Simulation summary

According to HSE, CuRh₂Zn₃ (space group Cmmm) has a lowest optical phonon at the zone centre (negative if imaginary) of 82.19 cm⁻¹.
According to r²SCAN, B5P3Sb2 (space group R3m) has a volume of 14.2 Å³ per atom.
According to HSE, As₂Ni₂Sr (space group I4/mmm) (+3% equibiaxial strain in (100), other strain components zero) has a computed band gap of 0.00 eV. When unstrained As2Ni2Sr (I4/mmm) is measured, the band gap is 0 eV (a metal, no gap).
According to PET-OMat-S (machine-learned potential), LaNi₄Si (space group Cmmm) has a volume of 14.4 Å³ per atom.